DFT results

With HISS, we obtain for CrAu4 [C2/m] (+1.5% equibiaxial strain in (001)) a density of states within about 0.4 eV of the Fermi level of 0.240 states/eV per atom, a largest spin moment on one atom of 4.224 μB, an energy relative to the unstrained cell of 3.655 meV/atom and a mean in-plane stress, positive in tension of 2.203 GPa. Measurements on unstrained CrAu4 (Au4X structure, I4/m) find an ordered moment of 3.2 μB (for Cr, literature magnetic measurement).
Calculations on Ba3SrTa2O9 [P-3m1] (+2% equibiaxial strain in (0001), other strain components zero) with HSE06 yield a calculated band gap of 4.79 eV.
Calculations on Tl3SbSe3 [R3m] with r2SCAN (remark: without LO-TO splitting) yield a highest zone-center phonon of 211 cm-1.
With HSE06, we obtain for Ba3MgAg2 [P4/mmm] a density of states within about 0.4 eV of the Fermi level of 0.825 states/eV per atom.
Calculations on Li2SiS3 [Cmc21] (at 8 GPa) with r2SCAN yield a calculated band gap of 3.52 eV.
With r2SCAN, we obtain for MgAgSe2O6 [C2/m] a density of states within about 0.2 eV of the Fermi level of 0.245 states/eV per atom.
Calculations on PtTiCuAl [P42/mmc] with PBEsol yield a bulk modulus of 174 GPa.
With PBEsol, we obtain for BaSrZnO2Br2 [Cm] (remark: doubtful) a hole mass (harmonic mean over directions) of 2.129 m_e.